crystal; symmetry; system; functional; remark; formation energy [eV/atom]; experimental value
zirconium(III) iodide; Pmmn, #59; -; BEEF-vdW, with its ensemble's spread; -; -1.0; ZrI3 (phase not stated): formation enthalpy = -397.48 kJ/mol (298 K)
low-temperature germanium disulphide; Fdd2, #43; at the r2SCAN+rVV10 geometry; RPA; -; -0.4; GeS2 (P21/c): formation enthalpy = -125 kJ/mol, or -0.431 eV per atom (at 298 K, by fluorine bomb calorimetry)
rock-salt YbS; Fm-3m; -; vdW-DF2; -; -2.2; formation enthalpy = -97.9 kcal/mol (298 K)
pyrite-type platinum diantimonide; -; -; HSE06+D3; -; -0.6; formation enthalpy = -161 kJ/mol (at 298 K, by direct synthesis calorimetry)
rock-salt strontium monoselenide; Fm-3m, #225; -; r2SCAN-L; -; -2.3; formation enthalpy = -92.2 kcal/mol (298 K)
alpha-gallium(III) fluoride; -; -; r2SCAN+D3; -; -2.9; formation enthalpy = -1163 kJ/mol (hexagonal)
columbite nickel(II) niobate; -; -; rev-vdW-DF2; -; -2.4; -
Mg3SrSiN4; I41/a, #88; -; B3LYP; -; -1.1; -
Fe3Y; R-3m, #166; -; vdW-DF3-opt2; -; -0.1; -
monticellite (calcium magnesium orthosilicate); -; -; vdW-DF3-opt2; -; -3.2; formation enthalpy = -2251 kJ/mol (monticellite, 298 K)
ytterbium(II) telluride; Fm-3m, #225; -; BLYP; -; -1.6; -
disilver tungstate; Pnn2, #34; -; HSE; -; -1.3; Ag2WO4 (phase not stated): formation enthalpy = -221.2 kcal/mol (298 K)
marcasite chromium diantimonide; -; -; GGA-PBEsol; -; 0.1; -
iron(III) selenite; P63/m, #176; -; r2SCAN+rVV10; -; -1.1; Fe2(SeO3)3 (phase not stated): formation enthalpy = -1706.2 kJ/mol (298 K)
Cu2PbO2; C2/c, #15; -; revTPSS; -; -0.6; -
L21 AlZrPd2; -; -; GGA-PBE; -; -0.8; -
caesium silver bismuth chloride double perovskite; -; -; HSE; -; -1.4; -
Ta2Ba3Se9; P21/c, #14; -; r2SCAN+rVV10, corrected for spin-orbit coupling; -; -1.5; -
MnP-type platinum monogermanide; -; -; vdW-DF-cx; -; -0.5; formation enthalpy = -91 kJ/mol (by direct synthesis calorimetry)
cubic Laves phase Rh2Sm; -; -; vdW-DF3-opt2; -; -0.7; formation enthalpy = -196.5 kJ/mol (direct synthesis calorimetry at 1273 K)
In2Ba2Se5; Pbca, #61; -; PBE0; -; -1.5; -
potassium triborate; P21/c, #14; -; SCAN; -; -2.6; K2B6O10 (phase not stated): formation enthalpy = -1107.4 kcal/mol (polycrystal, 298 K, solution calorimetry)
GaInO3 II; -; -; vdW-DF-cx; -; -1.8; -
Ni3Ti-type Pd3Ti; -; -; optB88-vdW; -; -0.7; formation enthalpy = -260 kJ/mol
Al2NiY; Cmcm, #63; -; optB86b-vdW; -; -0.7; -
LiGaS2; Pna21; -; revPBE+D3; -; -1.1; -
NaCl-type lanthanum monoantimonide; -; -; revPBE; -; -1.3; formation enthalpy = -261.1 kJ/mol, or -1.353 eV/atom (300 K, direct-reaction isoperibol calorimetry)
Al4W; Cm, #8; -; PET-OMATPES (a learned potential that was trained on r2SCAN), at its own relaxed structure and not DFT's; -; -0.2; -
farringtonite magnesium orthophosphate; P21/c, #14; -; GGA-PBEsol; -; -2.7; formation enthalpy = -3780.7 kJ/mol (298 K)
ZnErCsTe3; Cmcm, #63; -; vdW-DF-cx; -; -1.1; -
cobalt gallate; Imma, #74; -; r2SCANh; -; -1.9; -
Bi4Pb7Se13; C2/m, #12; -; B3LYP; it relaxed far from the starting structure; -0.5; -